Computed values

* TiGeO4 in I-4m2, #119, (001) plane strained biaxially by +1.2%: PBEsol cell parameter a 3.746 Å, unit cell dimension c 9.558 Å, mass per unit volume 4.569 g cm⁻³, ⟨dNN⟩ 1.905 Å, shortest Ti–X distance (X in the first shell) 1.939 Å, distance from Ti to its farthest first-shell neighbor 1.990 Å
* CuBaPF in P4/nmm, #129: optPBE-vdW calculated energy band gap 0.00 eV
* Rh2LaSi2N in I4/mmm, #139, (100) plane strained biaxially by +4.5%: r2SCAN V/N 16.5 A^3/atom
* HfO2 in Pca2_1, #29: r2SCAN frequency of the lowest Γ-point optical mode (negative values denote imaginary frequencies) 122.0 cm⁻¹, direction-averaged lattice contribution to the thermal conductivity at 300 K 11.26 W/mK, κl,avg (300 K, no isotope scattering) 11.30 W/mK; vs experiment: HfO2 (monoclinic, P21/c): thermal conductivity = 1.14 W/(m K)
* In3AgAs2Se2 in P-4m2, #115: PET-OMAD-S (machine-learned potential) Voigt–Reuss–Hill shear modulus 19.15 GPa, polycrystalline Young's modulus (Hill) 51.20 GPa, stiffness matrix element C11 84.47 GPa, stiffness matrix element C12 29.45 GPa, stiffness matrix element C13 44.01 GPa, stiffness matrix element C33 66.62 GPa
* Pb3Si5 in I-42m, on the lattice of Sn3Si5: SevenNet-0 (machine-learned potential) frequency of the lowest Γ-point optical mode (negative values denote imaginary frequencies) 32.31 cm⁻¹
* ordered Al2Hf0.5Zr0.5N2 in P2/m, #10: r²SCAN+D3(BJ) mass per unit volume 6.337 g cm⁻³, ⟨dNN⟩ 2.028 Å, cell parameter a 5.140 Å, b 2.969 Å, unit cell dimension c 7.641 Å, angle between the a and c axes of the conventional cell 103.0 degrees
* ordered Si0.5Ge0.5 in P2_1, #4, -3% [100] uniaxial strain: PBEsol (remark: without LO-TO splitting) highest Γ-point phonon frequency 484 cm⁻¹; vs experiment: Si0.5Ge0.5 (diamond-type random alloy, Fd-3m): highest zone-centre phonon = 490 cm⁻¹ (film, 300 K, Raman scattering)